Computed values

* Na2BaPtO4 [I-4m2]: AM05 D(E) averaged from about 0.2 eV below to about 0.2 eV above E_F 1.253 states/eV per atom
* Rb5NaO2Te [P4/mmm]: HISS elastic constant C13 15.53 GPa, elastic constant C33 28.54 GPa, elastic constant C44 5.26 GPa, VRH Poisson's ratio 0.333, longitudinal wave velocity of the polycrystalline aggregate 3.041 km s⁻¹, S-wave velocity of the polycrystalline material 1.520 km s⁻¹
* V3B2 [P4/mbm]: DFT (PBEsol) atomic volume 9.6 Å^3/atom; vs observed: volume = 10.02 Å³/atom (diffraction)
* Na2MoOF5 [I4mm]: r2SCAN meta-GGA magnetization M 0.11 μB per atom
* Ge2Si2C [R3m], -1.2% biaxial strain in the (0001) plane: DFT-LDA D(E) averaged from about 0.2 eV below to about 0.2 eV above E_F 0.143 states/eV per atom, strain energy per atom 3.045 meV per atom, mean in-plane stress σ_∥ (positive = tensile) -2.331 GPa
* In2Te5 [I4/m], -3% biaxial strain in the (001) plane: DFT (PBEsol) (remark: without LO-TO splitting) ω_max(Γ) 189 cm^-1
* alpha-strontium metasilicate [C2/c], +1.6% biaxial strain in the (100) plane: rigid-ion Morse (force field) atomic volume 15.6 Å^3/atom; vs observed: unstrained SrSiO3 (C2/c): volume = 14.92 Å³/atom (293 K, diffraction)
* SrMg3Cu2 [P6/mmm]: DFT (PBEsol) formation energy from the elements -0.03 eV/atom
* LaTi2Ga2 [I4/mmm], on the lattice of LaSc2Ga2: r2SCAN meta-GGA lowest Γ-point phonon frequency excluding acoustic modes (imaginary reported as negative) 98.56 cm^-1
* MgAuAs [P63mc]: PET-OMAD-S (machine-learned potential) elastic constant C11 101.6 GPa, elastic constant C12 108.6 GPa, elastic constant C13 46.48 GPa, elastic constant C33 116.0 GPa, elastic constant C44 23.43 GPa
* AlTi [Cmme]: PET-OMAD-S (machine-learned potential) atomic volume 16.2 Å^3/atom
* SrCdOSe [P63mc]: r2SCAN meta-GGA formation energy from the elements -1.87 eV/atom
* ordered InP0.8As0.2 [R3m]: r2SCAN meta-GGA atomic volume 26.3 Å^3/atom
* K2GeSnBi2 [P3m1]: DFT (PBEsol) Hill shear modulus 12.50 GPa, Hill Young's modulus E_H 31.67 GPa, elastic constant C11 43.79 GPa, elastic constant C12 17.06 GPa, elastic constant C13 13.61 GPa, elastic constant C33 31.13 GPa
* Cs4SiCN4 [C2/m]: r2SCAN meta-GGA lowest Γ-point phonon frequency excluding acoustic modes (imaginary reported as negative) 35.50 cm^-1, direction-averaged optical dielectric constant 3.144, mean long-wavelength refractive index 1.773
* TiSiC2 [P63mc]: r2SCAN meta-GGA effective mass of electrons 0.41 m_0